Compound, Symmetry, Functional, Volume [Å³ per atom], observed
gallium telluride (GaTe), R3m, PET-MAD-S 1.6+D3(BJ) (machine-learned potential), 30.3, GaTe (C2/m): volume = 29.94 Å³/atom (diffraction)
selenium (Se), C2, PBE+D3(BJ), 24.5, Se (P21/c): volume = 30.28 Å³/atom (diffraction)
HfTiSi4, F222, r2SCAN meta-GGA, 15.0, -
CaF2, Fm-3m, PET-MAD-S 1.6 (machine-learned potential), 13.5, volume = 13.58 Å³/atom (diffraction)
Mn2FeCoPd2Ni10, I4/mmm, GGA-PBEsol, 11.3, -
chalcopyrite copper aluminum ditelluride, -, PET-OMat-S+D3(BJ) (machine-learned potential), 26.8, -
Sc3Ga2Al3N8, Pm, GGA-PBEsol, 11.9, -
hexagonal NiSe, P63/mmc, BLYP, 17.2, volume = 15.55 Å³/atom (diffraction)
CuAsN2, I-42d, DFT-LDA, 10.8, -
Nb2SiN, Amm2, r2SCAN meta-GGA, 14.1, -
NaCl-type strontium selenide, -, SevenNet-l3i5+D3(BJ) (machine-learned potential), 30.1, volume = 30.23 Å³/atom (diffraction)
ordered Sn0.25Ge0.75Te, Cm, PET-OMAD-S (machine-learned potential), 27.2, -
Co3Fe3P4, Pmm2, GGA-PBE, 11.7, -
CdHgSeTe, R3m, GGA-PBE, 33.3, -
YTeF, P4/nmm, GGA-PBEsol, 19.9, -
eta-Ta2N3, -, MACE-MPA-0 (machine-learned potential), 10.0, -
CaGeN2, I-42d, vdW-DF-C09, 13.1, -
rubidium hexabromotellurate (Rb2TeBr6), Fm-3m, DFT-LDA, 31.5, -
CuAu-ordered GaSb0.5As0.5, P-4m2, GGA-PBE, 26.8, -
Sc2TiSiO7, Cm, r2SCAN meta-GGA, 12.3, -
Ir2ZnB2, I4/mmm, PET-OMat-S (machine-learned potential), 11.4, volume = 11.08 Å³/atom (diffraction)
Ti5C2N3, Immm, GGA-PBE, 9.8, -
Ta3B4, Immm, PET-MAD-S 1.6 (machine-learned potential), 10.3, volume = 10.30 Å³/atom (diffraction)
chalcopyrite copper indium sulfide, I-42d, SevenNet-l3i5+D3(BJ) (machine-learned potential), 20.9, volume = 21.22 Å³/atom (diffraction)